Task: estimate the HSEsol result for the (1 0 0) facet of HgS (mercury sulfide) (Pmn2_1, No. 31) (9.6 Å slab).
Answer: calculated minimum direct energy gap 1.056 eV
In the lab, bulk HgS (P3221) shows a band gap of 2.27 eV (roughly, an optical gap, at an unstated temperature).